Simulation summary

At the PBEsol level, Sn4Pd3 (R-3m) shows an energy of formation of -0.5 eV/atom.

At the PET-OMat-S (machine-learned potential) level, SrSi2-type BaSi2 shows an energy of formation of -0.3 eV/atom. In experiments on BaSi2 (Pnma), the formation enthalpy is -140 kJ/mol (powder, Knudsen effusion vapour pressures).